DFT results

Task: estimate the PBEsol result for VO2(R).
Answer: electronic DOS in a window of about ±0.2 eV centered on the Fermi energy 0.504 states/eV per atom, degree of spin polarisation around E_F 84.05 % and highest spin moment of any atom 1.015 μ_B

Task: estimate the GFN1-xTB (tight binding) result for Ge3Si (#187) (+1% uniaxial strain along [0001]) (remark: without LO-TO splitting).
Answer: ω_max(Γ) 359 cm-1

Task: estimate the LDA+U result for SbFeO3 (#161) (+1% biaxial strain in the (0001) plane).
Answer: net magnetization 0.00 Bohr magnetons per atom

Task: estimate the PBEsol result for InGa6As7 (#160) (-0.8% biaxial strain in the (11-20) plane).
Answer: c 68.94 Å, D_calc 5.409 g cm⁻³, mean nearest-neighbour distance 2.447 Å, minimum first-shell distance around As 2.425 Å, longest As–X distance (X = first-shell neighbor) 2.611 Å and ε_zz (z normal to the (11-20) plane) 0.456 %

Task: estimate the MACE-MPA-0 (machine-learned potential) result for VNi3Si4 (#6).
Answer: softest optical mode frequency at q = 0 (negative if unstable) 127.8 cm-1

Q: What does PBE+D3(BJ) give for ZnCdTe2 (#160) (+2.25% biaxial strain in the (0001) plane)?
A: The calculated band gap E_g is 0.72 eV.

Q: What does GLLB-SC give for C5SiN8 (I-4)?
A: The m_e* is 0.79 m_0.

Task: estimate the PBEsol result for GaAl2Sb3 (#44) (remark: doubtful).
Answer: total (electronic + ionic) dielectric constant 15.3

Task: estimate the rev-vdW-DF2 result for TaTe2 (#194).
Answer: cell volume per atom 28.1 Å³ per atom
When TaTe2 (C2/m) is measured, the volume is 26.32 Å³/atom (diffraction).

Task: estimate the PBEsol result for Li4MgGeO4 (#12) (at 5 GPa).
Answer: cell length a 11.23 Å, lattice constant b 2.936 Å, c 5.526 Å, D_calc 3.554 g cm⁻³, mean nearest-neighbour distance 1.945 Å and minimum first-shell distance around Li 1.889 Å

Task: estimate the r2SCAN+D3(BJ) result for 4H-GaSe (+0.5% uniaxial strain along [11-20]).
Answer: m_e* 0.14 m_0
In the lab, unstrained GaSe (phase not stated) shows an electron mass of 0.5 m_e (in the basal plane, indirect-gap conduction band minimum).

Q: What does PBE+D3(BJ) give for In2S2Se (#164)?
A: The electronic DOS in a window of about ±0.2 eV centered on the Fermi energy is 0.368 states/eV per atom.

Task: estimate the LDA result for Cd4CuGaO6 (#10) (remark: doubtful).
Answer: electronic DOS in a window of about ±0.4 eV centered on the Fermi energy 0.172 states/eV per atom

Q: What does LDA give for Al2SeS (#156)?
A: The energy relative to the P-3m1 ordering is 0.171 meV atom⁻¹.

Task: estimate the RPBE result for GaP (on the lattice of GaAs).
Answer: calculated lowest direct band-gap energy E_dir 0.459 eV
As measured, unstrained GaP (F-43m) has a smallest direct gap of 2.74 eV (approximate).

Q: What does PBE0@PBE give for Mg3Cd2Zn3Se8 (#35)?
A: The calculated lowest direct band-gap energy E_dir is 3.115 eV.

Task: estimate the r2SCAN result for LiMnNbO4 (#95).
Answer: calculated band gap on the k-point mesh, which may exceed the true gap (0 if below 0.1 eV) 2.55 eV

Task: estimate the PBEsol result for PtPdTe2Se2 (#156) (+1% uniaxial strain along [11-20]).
Answer: electronic DOS in a window of about ±0.4 eV centered on the Fermi energy 0.377 states/eV per atom, E_strained − E_unstrained 0.708 meV atom⁻¹ and uniaxial tensile stress (negative in compression) 1.058 GPa

Q: What does PBE+D3(BJ) give for Sn2SSe3 (#156)?
A: The D_calc is 5.654 g cm⁻³, the mean nearest-neighbour distance is 2.687 Å, the cell length a is 3.797 Å, the c is 11.91 Å and the ⟨d⟩ from the Sn site to its 6 NNs is 2.694 Å.

Task: estimate the WC result for alpha-AlF3 (R-3c) (at 2 GPa) (remark: doubtful).
Answer: directionally averaged hole effective mass (harmonic mean) 4.808 m_0

Q: What does LDA give for Ru2PtAg (#156)?
A: The cell volume per atom is 14.3 Å³ per atom.

Task: estimate the HSE06 result for GaAlN2 (#6) (remark: doubtful: the result may owe much to the strain of another method's geometry).
Answer: calculated lowest direct band-gap energy E_dir 4.511 eV

Task: estimate the HSE06@PBE result for a freestanding sheet of ZrBr2.
Answer: electron affinity (EA) 3.34 eV

Q: What does LDA give for cubic ZnS?
A: The cell volume per atom is 18.6 Å³ per atom.
Measurements on it find a volume of 19.84 Å³/atom (diffraction).

Task: estimate the PBE+D3 result for MgZn4CdTe6 (C2).
Answer: directionally averaged hole effective mass (harmonic mean) 0.217 m_0

Q: What does r2SCAN give for Hf2Nb2CrN5 (#139)?
A: The calculated band gap E_g is 0.00 eV.

Q: What does r2SCAN give for TiSn2 (I4/mcm)?
A: The cell volume per atom is 22.9 Å³ per atom.

Q: What does LDA give for CuGeAl2Se5 (#156)?
A: The cell volume per atom is 19.6 Å³ per atom.

Task: estimate the HSEsol result for a freestanding sheet of Ti3SnSe8 (+1% biaxial strain in its plane) (remark: doubtful: the run may have ended in a false, metastable or unconverged electronic or spin state).
Answer: electron affinity (EA) 5.63 eV

Q: What does r2SCAN give for PbNbO3 (Pm-3m)?
A: The E_form is -2.17 eV/atom.

Q: What does LDA give for a sheet of CrI3?
A: The electron affinity (EA) is 4.81 eV.

Q: What does r2SCAN give for In4PSb3 (#115) (remark: doubtful: so small a gap may close between the k-points)?
A: The calculated band gap E_g is 0.03 eV.